Simulation summary

Crystal  Space group  Case  Method  Remark  Result  measured
NbRuCuAl intermetallic  Pmmm  -  r²SCAN  -  lattice constant a 3.097 Å; lattice constant b 4.249 Å; lattice constant c 4.402 Å  -
NaCu4Sb2  R-3m  (11-20) surface, 4.3 Å film  PBE  -  work function 4.18 eV  -
Cr2SbBr2I  Pmm2  -  HSE03  -  calculated band gap 0.00 eV  -
AuCdSn2 intermetallic  P-3m1  Pb substituting for Cd (PbCd), 1 in 9  PBE+D3(BJ)  -  density of states within about 0.4 eV of the Fermi level 0.356 states/eV per atom  -
ordered Ga0.8Al0.2N  I-4  (100) surface plane, 14.1 Å film  PBEsol  -  calculated smallest direct gap 0.187 eV  Ga0.8Al0.2N (alloy, P63mc): optical gap = 3.88 eV (film, n-type, on sapphire, from transmission cut-off near 320 nm, nominal composition, optical transmission)
Ga4P2AsSb  R3m  -  MACE-MPA-0 (machine-learned potential)  -  bulk modulus 65 GPa  -
zinc blende Si0.5Sn0.5  -  (110) surface plane, 10.7 Å film, hydrogen-capped  PBEsol  -  calculated smallest direct gap 1.045 eV  -
In2SeS  Pm  -  SCAN  doubtful: it includes the strain energy of another functional's geometry  energy of formation -0.66 eV per atom  -
SnZnSSe  R3m  neutral Se vacancy (VSe), 28-atom cell  rev-vdW-DF2  -  calculated widest gap near the Fermi level 0.418 eV; calculated gap between filled and empty levels 0.418 eV  -
ordered Hf0.5Ti0.5Si2  Amm2  (010) surface plane, 5.4 Å film  RPBE  doubtful  density of states within about 0.2 eV of the Fermi level 0.817 states/eV per atom  -
rutile vanadium dioxide  -  -  LDA  -  net moment 0.33 μB per atom  -
rock salt indium nitride  -  -  PBE  -  density of states within about 0.4 eV of the Fermi level 0.022 states/eV per atom  -
K2MnS2 (potassium manganese sulfide)  Ibam  Ba substituting for K (BaK), 25% Ba  HSE06  -  calculated widest gap near the Fermi level 1.700 eV; calculated gap between filled and empty levels 0.764 eV; net spin moment of the cell 9 μB; largest spin moment on one atom 4.059 μB  -
Li2NbBiO6 (lithium niobium bismuth oxide)  R-3  -  r²SCAN  -  calculated band gap 1.91 eV  -
YGaN2 (yttrium gallium nitride)  P-4m2  Ca substituting for Y (CaY), 1 in 8  PBEsol  -  lattice constant a 3.447 Å; lattice constant c 4.854 Å; mean distance from the doped site to its 4 nearest neighbours 2.283 Å; change in volume per atom -0.109 %  -
BaN2 (barium pernitride)  C2/c  (010) surface plane, 6.5 Å film  r²SCAN  -  work function 1.82 eV  -
ordered Hg0.4Zn0.6S0.4Te0.6  Cm  Cu substituting for Zn (CuZn) (site 1 of 3), 1 in 9  PBEsol  -  substitution energy 0.78 eV  -
ZrSb  P213  (001) surface, 5.6 Å film  r²SCAN  doubtful: it includes the strain energy of another functional's geometry  surface energy 0.45 J/m²  -
CoCuAl3  P3m1  (11-20) surface, 4.0 Å film  LDA  doubtful: it includes the strain energy of another functional's geometry  surface energy 1.84 J/m²  -
Pd4S  P-421c  Se substituting for S, 1 in 8  r²SCAN  -  lattice constant a 5.166 Å; lattice constant c 5.625 Å; mean distance from the doped site to its 8 nearest neighbours 2.485 Å; change in volume per atom 0.796 %  -
rucklidgeite (PbBi2Te4)  R-3m  free-standing 2D crystal, 1 layer  HSEsol  -  calculated band gap 1.42 eV  PbBi2Te4 (R-3m): band gap = 0.23 eV (an indirect gap, at 17 K, by angle-resolved photoemission, on a single crystal)
PbCdSeTe  R3m  Br substituting for Te (BrTe), 1 in 7  PBE  doubtful  substitution energy -0.82 eV  -
1T-hafnium diselenide  P-3m1  free-standing 2D crystal, 1 layer  PET-OMat-S+D3(BJ) (machine-learned potential)  -  cleavage energy 0.42 J/m²  -
PtPd3Ni2Si3 (platinum palladium nickel silicide)  Amm2  (010) surface plane, 15.9 Å film  PBEsol  -  work function 4.78 eV  -
ordered In0.5Ga1.5O3  Cm  neutral O vacancy (VO) (site 2 of 6), 30-atom cell, from the pure elements  PBE  -  defect formation energy 4.04 eV  -
GaTaO4 (gallium tantalate)  I4_1/amd  (110) surface plane, 9.1 Å film  PBEsol  -  calculated band gap 3.38 eV  bulk GaTaO4 (P2/c): band gap = 4.61 eV (powder, diffuse reflectance)
Ni3Al4  C2/m  -  PBEsol  doubtful: it includes the strain energy of another functional's geometry  energy of formation -0.41 eV per atom  -
ordered TlCl0.5Br0.5  R-3m  (11-20) surface plane, 6.8 Å film  PBEsol  -  mean distance to the nearest neighbour 3.110 Å; distance between the film's outermost nuclei 4.609 Å; shortest distance between two atoms 3.059 Å  -
IrCu3Al8 intermetallic  C222  Zn substituting for Al (ZnAl) (next to 11 Al, 2 Cu and 2 Ir), 12.5% Zn  PBEsol  -  density of states within about 0.4 eV of the Fermi level 0.384 states/eV per atom  -
TaNb3C4  Pm-3m  neutral Nb vacancy, 32-atom cell, from the pure elements  PBE  doubtful: it includes the strain energy of another functional's geometry  defect formation energy 4.42 eV  -
ScHfSi  P63/mmc  (11-20) surface, 9.3 Å film  optB88-vdW  -  density of states within about 0.2 eV of the Fermi level 1.155 states/eV per atom  -
LuTlSe2 (lutetium thallium selenide)  R-3m  P substituting for Se (PSe), 12.5% P  PBEsol  -  calculated widest gap near the Fermi level 0.517 eV; calculated gap between filled and empty levels 0.000 eV  -